DFT results

Measurements on Y(OH)3 (P63/m) find a volume of 8.59 Å³/atom (diffraction). Calculations on hexagonal yttrium(III) hydroxide with r2SCAN+rVV10 yield a volume per atom of 8 Å³/atom.
Calculations on CuMgO2 (space group Cmme) with r²SCAN yield a volume per atom of 9 Å³/atom.
With r²SCAN, we obtain for V(PO4)(OH) (space group C2/c) a volume per atom of 10 Å³/atom.
In experiments on Li2BeF4 (R-3), the volume is 10.82 Å³/atom (diffraction). Calculations on Li2BeF4 (lithium tetrafluoroberyllate) (space group Pnma) with r2SCAN0 yield a volume per atom of 9 Å³/atom.
Calculations on BiIrSe (space group P-3m1) with r2SCAN+rVV10 yield a volume per atom of 25 Å³/atom.
With r²SCAN, we obtain for CsEu2Nb3O10 (space group P4/mmm) a volume per atom of 15 Å³/atom.
With r2SCAN+U, we obtain for ZnMn4O8 (space group Cm) a volume per atom of 10 Å³/atom.
With PBE, we obtain for YHfPO2 (space group P3m1) a volume per atom of 15 Å³/atom.
With HSE06, we obtain for MgCdTe2 (space group P-4m2) a volume per atom of 35 Å³/atom.
Calculations on LaPdCd2 (space group Cmcm) with r²SCAN yield a volume per atom of 23 Å³/atom.
Calculations on SrCa2F6 (space group P-3m1) with r2SCAN0 yield a volume per atom of 14 Å³/atom.
With r2SCAN+rVV10, we obtain for Rb8As2Te9 (space group P-1) a volume per atom of 38 Å³/atom.